First-principles data

As measured, RbI (Fm-3m) has a volume of 49.21 Å³/atom (diffraction). Calculations on RbI (P63/mmc, #194) with PBEsol yield an atomic volume of 48.7 Å^3/atom.
Calculations on TiSSe (P-3m1, #164) with rVV10 yield an atomic volume of 21.1 Å^3/atom.
Calculations on In2Al2PSb3 (Pmm2, #25) with PBEsol yield an atomic volume of 29.2 Å^3/atom.
With MACE-MPA-0 (machine-learned potential), we obtain for LaScO3 (Imma) (remark: without LO-TO splitting) a highest-frequency Γ mode without LO–TO splitting of 653 cm^-1.